DFT results

Li3OCl (Pm-3m), +0.75% biaxial strain in the (111) plane
functional: DFT-r2SCAN
volume: 12 Å³ per atom

CuInO2 (R3m), at 1.5 GPa
functional: DFT (LDA)
volume: 13 Å³ per atom
experimental value: CuInO2 (R-3m) at ambient pressure: volume 13.60 Å³/atom (diffraction)